DFT results

DFT-PBEsol run on LiAg5In2Al4Se12 (I-4) finished: m_e* = 0.11 m₀
DD-r2SCANH run on FrInO2 (I-42d), +1% uniaxial strain along [100] finished: calculated E_gap = 4.25 eV
PET-OMAD-S (machine-learned potential) run on AlCa3N3 (P4/mmm), uniaxial strain ε = +1% along [001] finished: V/N = 15.9 Å³ per atom
r2SCAN+rVV10 run on ZnPb3Se3Te (R3m) finished: m_h* (harmonic average over directions) = 0.252 m₀
DFT-r2SCAN run on IrMo3 (P2/m) finished: E_f = 0.04 eV/atom
HSE06+D3(BJ) run on In2Se5S (P1) (remark: without LO-TO splitting) finished: highest phonon wavenumber at q = 0 (without LO–TO splitting) = 313 cm^-1
DFT-HSE06 run on Ti2CoAl3 (R-3m) finished: N(E) within ~0.2 eV of E_F = 0.524 states/eV per atom, Hill-averaged shear modulus G_H = 99.79 GPa, VRH Young's modulus = 243.8 GPa, C11 = 259.1 GPa, C12 = 82.99 GPa, C13 = 81.54 GPa
SCAN0 run on Co2SbAsS2 (P2_1) finished: V/N = 15.3 Å³ per atom
r2SCAN+D3(BJ)-ATM run on Zr3S5Te (P3m1) finished: calculated E_gap = 0.00 eV
LDA+SOC run on L10 PtCo (P4/mmm), uniaxial strain ε = -1% along [001] finished: N(E) within ~0.2 eV of E_F = 1.272 states/eV per atom, highest spin magnetic moment among all atomic sites = 1.719 μB, maximum absolute m_orb over all atomic sites = 0.086 μB; vs observed: PtCo (P4/mmm): ordered moment = 1.7 μB (for Co, on a powder)
rev-vdW-DF2 run on LiSeSbS (Pm) finished: V/N = 23.7 Å³ per atom
DFT-PBEsol run on Ta3NaCs2O9 (P-3m1) (remark: doubtful) finished: m_h* (harmonic average over directions) = 0.855 m₀